Calculated properties

[r²SCAN+rVV10] NaAs in P2₁/c, #14: E_form = -0.51 eV per atom [experiment: NaAs (P212121): formation enthalpy -96.2 kJ/mol (single crystal, 298.15 K)]
[r²SCAN+DMFT at 600 K with a fixed double counting] LaFe₄Al₈ in I4/mmm, #139: relative resistivity variation (assumed scattering rate 1/τ → 0.1/τ) = 19 %, paramagnetic DMFT electronic thermal conductivity at 600 K = 11.9 W/m·K
[HSE06 hybrid DFT] NaSb in P2₁/c, #14: magnetization M = 0.00 μB/atom
[B3LYP, of the electrons alone, at long wavelengths] Zn₃BeS₄ in I4̄2m, #121: birefringence = 0.007, n = 2.262
[r²SCAN+rVV10] PbSc₂Te₄ in I4₁/amd, #141: atomic volume = 31.6 Å³ per atom
[Boltzmann equation in r²SCAN+rVV10] TlBiSe2 in R-3m: Wigner coherence term as a fraction of the total lattice thermal conductivity at room temperature (r2SCAN, Boltzmann transport) = 13.37 %, ratio of largest to smallest principal lattice thermal conductivity at room temperature from the phonon Boltzmann equation at the r²SCAN level = 1.27, 300 K lattice thermal conductivity (LTC) in the lowest-κ direction from r2SCAN Boltzmann transport calculations = 0.93 W/m·K, mean relative phonon linewidth at room temperature (BTE, r2SCAN) = 6.42 %, r2SCAN BTE lattice thermal conductivity at room temperature, averaged over x, y and z = 1.09 W/m·K [experiment: thermal conductivity 1.1 W/(m K) (300 K, less the electrons' part)]
[r²SCAN+rVV10] Na2CuAs in Cmcm: magnetization M = 0.00 μB/atom
[optB86b-vdW] NOF in P2₁2₁2₁, #19: crystallographic density Dx = 1.87 g cm⁻³, energy above the lowest-energy combination of other phases = -27 meV atom⁻¹ [experiment: NOF (solid): density 1.719 g/cm³]
[r2SCAN meta-GGA] Fe₅Al₆ in Immm, #71: crystallographic density Dx = 5.03 g cm⁻³, energy above the lowest-energy combination of other phases = 48 meV atom⁻¹, atomisation energy per atom = 4.29 eV per atom, total density of states (TDOS) at EF = 0.40 per eV per atom
[HSE06+D3] In₂SiTe in I4̄2d, #122: calculated band gap Eg = 1.27 eV
[r2SCAN meta-GGA] Hf2Se3 in Cc: rigidity modulus = 47 GPa, elastic modulus = 116 GPa
[r2SCAN meta-GGA] chalcopyrite CuAlSe2 in I-42d, temperature: 300, carriers: holes, doping: 19: effective phonon energy for polar optical scattering = 40 meV, longitudinal elastic constant cl (input to AMSET) = 114 GPa
[r2SCAN meta-GGA] monoclinic La₂SiO₅, gap: own, wavelength: 589, thickness: 500: calculated optical absorption edge minus bandgap = 0.18 eV, calculated Kane parameter Ep for the transition across the lowest direct bandgap = 0.01 eV, real refractive index (589 nm) = 1.82, refractive-index anisotropy at 589 nm = 0.027 [experiment: refractive index 1.855 (at 589 nm, middle principal value)]
[r²SCAN+rVV10] Hg₂CdO₂(SO₄) in P1̄, #2: atomic volume = 14.4 Å³ per atom [experiment: volume 14.59 Å³/atom (diffraction)]
[r2SCAN meta-GGA] Y₂IrSn₂ in C2/m, #12: magnetization M = 0.00 μB/atom
[r2SCAN meta-GGA] Ti₂Bi in I4/mmm, #139, no spin: atomic volume = 20.4 Å³ per atom
[r2SCAN meta-GGA] MgZn₃O₄ in Pmn2₁, #31: crystallographic density Dx = 5.00 g cm⁻³, energy above the lowest-energy combination of other phases = 24 meV atom⁻¹, atomisation energy per atom = 4.13 eV per atom
[r2SCAN meta-GGA] Sc₃Al₂B₂ in Cmmm, #65: magnetization M = 0.00 μB/atom
[HSE06 hybrid DFT] O'3-NaMnO₂, temperature: 300 (remark: without scattering by spins): largest principal value of the lattice thermal conductivity tensor at room temperature (HSE06, phonon BTE) = 26.00 W/m·K, κL,avg (300 K, isotopically pure, BTE, HSE06) = 12.54 W/m·K, aa component of the lattice thermal conductivity tensor at room temperature (phonon Boltzmann equation, DFT-HSE06) = 6.28 W/m·K, HSE06 phonon thermal conductivity in the b direction at room temperature from Boltzmann transport theory = 26.00 W/m·K, component of the lattice thermal conductivity tensor along c at room temperature (DFT-HSE06, BTE) = 4.86 W/m·K
[r2SCAN meta-GGA] orthorhombic MgSiN₂: E_form = -1.37 eV per atom
[r2SCAN meta-GGA] strontium sulfoapatite (Sr₁₀(PO₄)₆S): magnetization M = 0.00 μB/atom
[HSE06 hybrid DFT] Cs₂RbAg₃P₂ in R3̄m, #166: calculated minimum direct energy gap = 2.22 eV
[Eliashberg theory (on r²SCAN's linear response, with PBEsol's spin-orbit correction)] Ca10Sb4O3 in I4/mmm: Sommerfeld coefficient γ (r2SCAN, SOC-corrected where applicable) = 19.83 mJ/(mol K²), Tc (anisotropic Eliashberg, r2SCAN, any SOC correction included) = 0.2 K, r2SCAN electron-phonon coupling constant λ including any spin-orbit correction = 0.30, Tc (iso. Eliashberg, r2SCAN, incl. any SOC correction) = 0.0 K, λ⟨ω²⟩ = 131.8 meV², logarithmic average phonon frequency ω_log in r2SCAN, including any spin-orbit correction = 16.3 meV
[r2SCAN meta-GGA] TlPaO₃ in Pm3̄m, #221: crystallographic density Dx = 9.57 g cm⁻³, energy above the lowest-energy combination of other phases = -44 meV atom⁻¹, atomisation energy per atom = 6.34 eV per atom